Calculated properties

r²SCAN run on pyrochlore Y2Ti2O7 finished: elastic constant C33 = 362 GPa, elastic constant C44 = 105 GPa, elastic constant C66 = 105 GPa [experimental value: C44 97.18 GPa (single crystal, resonant ultrasound spectroscopy)]
LAK run on hexagonal Ti5Si3 finished: elastic constant C33 = 294 GPa, elastic constant C44 = 105 GPa, elastic constant C66 = 96.3 GPa [experimental value: C33 268 GPa (hexagonal Ti5Si3, 298 K), C44 93 GPa (hexagonal Ti5Si3, 298 K), C66 89.3 GPa (single crystal, rectangular parallelepiped resonance)]
HSE06 run on FeAl2O4 spinel finished: elastic constant C33 = 274 GPa, elastic constant C44 = 125 GPa, elastic constant C66 = 125 GPa [experimental value: C44 133.5 GPa (single crystal, MHz ultrasonics)]
r2SCAN0 run on diopside (CaMgSi2O6) finished: elastic constant C33 = 295 GPa, elastic constant C44 = 86.7 GPa, elastic constant C66 = 80.0 GPa
LDA run on Ni2SiO4 in Fd-3m finished: elastic constant C33 = 389 GPa, elastic constant C44 = 87.2 GPa, elastic constant C66 = 87.2 GPa [experimental value: C44 106 GPa (single crystal, 293 K, Brillouin spectroscopy)]
r²SCAN run on orthorhombic BaMnF4 in No. 36 finished: elastic constant C33 = 68.7 GPa, elastic constant C44 = 20.7 GPa, elastic constant C66 = 23.4 GPa
LAK run on chalcopyrite ZnSiP2 in No. 122 finished: elastic constant C33 = 150 GPa, elastic constant C44 = 80.0 GPa, elastic constant C66 = 76.7 GPa
vdW-DF-cx run on crednerite (CuMnO2) finished: elastic constant C33 = 374 GPa, elastic constant C44 = 27.5 GPa, elastic constant C66 = 39.1 GPa
vdW-DF3-opt2 run on cubic Nb3Sn finished: elastic constant C33 = 230 GPa, elastic constant C44 = 28.4 GPa, elastic constant C66 = 28.4 GPa [experimental value: C44 39.6 GPa (single crystal, 300 K, 24.5 at.% Sn, ultrasonic)]
revPBE+D3 run on alpha-BiB3O6 in No. 5 finished: elastic constant C33 = 125 GPa, elastic constant C44 = 19.9 GPa, elastic constant C66 = 72.2 GPa
r2SCAN+D3 run on antifluorite Be2B in No. 225 finished: elastic constant C33 = 277 GPa, elastic constant C44 = 147 GPa, elastic constant C66 = 147 GPa
HSEsol run on corundum-type Ti2O3 finished: elastic constant C33 = 310 GPa, elastic constant C44 = 94.9 GPa, elastic constant C66 = 106 GPa